According to PET-OMat-S (machine-learned potential), the (0001) face of Mg<sub>2</sub>Sc<sub>2</sub>Ag<sub>3</sub> [R-3m, rhombohedral] (film thickness 14.2 Å) has a surface energy per unit area of 0.68 J/m^2.
According to r²SCAN+SOC, a neutral zinc monovacancy (site 3 of 4) in Ca<sub>3</sub>LaZn<sub>8</sub> [P3, trigonal] (pure-element reservoirs, 36-atom supercell) (remark: doubtful: it includes the strain energy of another functional's geometry) has a formation energy of 1.01 eV.
According to MS1, substitutional cadmium on the zinc site in beta-ZnC<sub>2</sub>O<sub>4</sub> (substituted fraction x = 1/4) (remark: doubtful: it includes the strain energy of another functional's geometry) has a ΔE<sub>sub</sub> of 0.56 eV.
At the DFT (PBEsol) level, Rb<sub>2</sub>CaZn<sub>2</sub>S<sub>4</sub> [C2/m, monoclinic] shows a formation energy of -1.28 eV/atom.
Experimentally, Ta4CoSi (P4/mcc) has a Debye temperature of 346 K (polycrystal, calorimetric, heat capacity at 0.6-10 K). At the MACE-MPA-0 (machine-learned potential) level, Ta4CoSi [I422] shows an elastic stiffness coefficient c<sub>44</sub> of 87.85 GPa, a Poisson's ratio (Voigt–Reuss–Hill average) of 0.330, an isotropic aggregate V<sub>P</sub> of 5.084 km s⁻¹, a S-wave velocity of the polycrystalline material of 2.562 km s⁻¹ and a Debye temperature from elastic constants of 340.8 K.
According to MACE-MPA-0 (machine-learned potential), a neutral titanium monovacancy (site 2 of 2) in HfTi<sub>3</sub>N<sub>4</sub> [I4/mmm, tetragonal] (pure-element reservoirs, 32-atom supercell) has a formation energy of 3.17 eV.
According to PET-OMat-S+D3(BJ) (machine-learned potential), KAg<sub>2</sub>PSe<sub>4</sub> [I-42m, tetragonal] has a volume per atom of 25.1 Å^3/atom.
At the mBEEF level, substitutional erbium on the tungsten site in wolframite-type MgWO<sub>4</sub> [P2/c, monoclinic] (substituted fraction x = 1/4) shows a total spin moment per cell of 6 μ_B and a maximum local spin moment of 2.824 μ_B.
At the r²SCAN+rVV10 level, an ultrathin sheet of PdTeO<sub>3</sub> [P2<sub>1</sub>/m, monoclinic] (1-layer) shows a formation energy of -0.73 eV/atom.
At the DFT (r2SCAN) level, Mg<sub>2</sub>Zn<sub>8</sub>Se<sub>2</sub>Te<sub>3</sub>S<sub>5</sub> [Pm, monoclinic] shows a formation energy of -0.92 eV/atom.
According to r²SCAN+D3(BJ), a neutral phosphorus monovacancy (site 2 of 3) in Ga<sub>2</sub>Al<sub>2</sub>NP<sub>3</sub> [P1, triclinic] (pure-element reservoirs, 32-atom supercell) has a formation energy of 3.02 eV.
At the r²SCAN+D3(BJ)-ATM level, HfTaVC<sub>2</sub> [R3m, rhombohedral] shows a density of electronic states g(E) within roughly 0.4 eV on either side of the Fermi level of 0.430 states/eV per atom.
At the DD-RSH-CAM level, SrGeV<sub>2</sub>O<sub>8</sub> [P-3, trigonal] shows a theoretical widest band gap in the vicinity of the Fermi level of 6.653 eV and a theoretical E<sub>gap</sub> (HOMO-LUMO) of 6.653 eV.
At the hybrid DFT (HSE06) level, RbK2I3 [P-3m1] shows a theoretical widest band gap in the vicinity of the Fermi level of 4.883 eV and a theoretical E<sub>gap</sub> (HOMO-LUMO) of 4.883 eV.
At the DFT (r2SCAN) level, the (11-20) surface of LaFeO3 [R-3c] (10.9 Å film) shows a density of electronic states g(E) within roughly 0.2 eV on either side of the Fermi level of 0.329 states/eV per atom, a spin polarisation of the electronic states near the Fermi level of -48.47 % and a maximum local spin moment of 3.574 μ_B.
According to SG4, a neutral gallium-on-aluminum antisite in Ga<sub>3</sub>AlP<sub>3</sub>Sb [Amm2, orthorhombic] (32 atoms/cell) has a theoretical E<sub>gap</sub> (HOMO-LUMO) of 0.041 eV.
According to DFT (PBEsol), a neutral sulfur monovacancy (site 5 of 5) in Cd<sub>5</sub>Zn<sub>3</sub>S<sub>7</sub>Te [Cm, monoclinic] (pure-element reservoirs, 32-atom supercell) has a formation energy of 2.62 eV.
According to DFT (r2SCAN), a neutral Ti vacancy (site 3 of 3) in Ti5Co4Pd [P4/mmm] (40-atom cell) (remark: doubtful) has a total spin moment per cell of 12.69 μ_B.
At the DFT (LDA) level, a slab cut parallel to the (101) plane of Y<sub>3</sub>Rh<sub>2</sub>Sn (~10 Å thick, indexed on the ordered crystal's axes) shows an E<sub>vac</sub> − E<sub>F</sub> of 3.57 eV.
At the DFT (r2SCAN) level, Y<sub>8</sub>C<sub>2</sub>Se<sub>3</sub>S [C2/m, monoclinic] shows a volume per atom of 24.4 Å^3/atom.
According to DFT (r2SCAN), the (100) surface of V5Ru2 [C2/m] (13.9 Å film) has a mean nearest-neighbour (NN) spacing of 2.514 Å, a slab thickness between the outermost nuclei of 13.06 Å and a shortest interatomic distance d<sub>min</sub> of 2.434 Å.
At the DFT (r2SCAN) level, substitutional gold on the silver site in AgGaTe<sub>2</sub> [I-42d, tetragonal] (substituted fraction x = 1/8) shows a lattice constant a of 6.353 Å, a unit cell dimension c of 12.14 Å, an average distance from the dopant site to its 4 nearest neighbors of 2.751 Å and a volumetric strain based on volume per atom of -0.279 %.
At the hybrid DFT (HSE06) level, the (100) face of InGaSSe [Pmn2<sub>1</sub>, orthorhombic] (film thickness 9.7 Å) shows a theoretical minimum direct band gap of 1.846 eV.
At the HISS level, K<sub>2</sub>HOBr [P2<sub>1</sub>/m, monoclinic] shows a theoretical energy band gap of 5.80 eV.